Calculated properties

* intermetallic In5Sn2Bi5 (space group C2/m), point defect Ge_Bi (12-fold site), on 1 of 15 sublattice sites: HSE06 substitution energy 0.68 eV
* Nb2GaC MAX phase (space group P6_3/mmc), point defect Pt_Ga, on 1 of 8 sublattice sites: SevenNet-l3i5 (machine-learned potential) substitution energy 0.27 eV
* InGaAs2 (indium gallium arsenide) (space group Pmc2_1): r2SCAN lattice constant a 4.141 Å, lattice constant b 7.206 Å, lattice constant c 6.837 Å
* AgIn2Te3I (010) (space group Cm), slab thickness = 11.1 Å: MS-PBEl (remark: doubtful: it includes the strain energy of another functional's geometry) surface energy 0.24 J/m2
* Sc3As2 (scandium arsenide) (space group Pnma), (010) surface, slab thickness = 3.9 Å: r2SCAN density of states within about 0.2 eV of the Fermi level 1.347 states/eV per atom
* Ag2InSe2S (010) (space group Cc), slab thickness = 18.7 Å: r²SCAN+D3(BJ)-ATM density of states within about 0.2 eV of the Fermi level 0.630 states/eV per atom
* Cd4FeOTe2Se2 (space group C2): SevenNet-l3i5 (machine-learned potential) bulk modulus 42 GPa
* scheelite-type CaMoO4 (space group I4_1/a), point defect Pd_Ca, on 1 of 4 sublattice sites: DD-RSH-CAM calculated widest gap near the Fermi level 5.568 eV, calculated gap between filled and empty levels 5.568 eV, net spin moment of the cell 2 μB, largest spin moment on one atom 1.557 μB; vs expt.: undoped CaMoO4 (tetragonal scheelite, I41/a): band gap 4.5 eV (single crystal, optical absorption)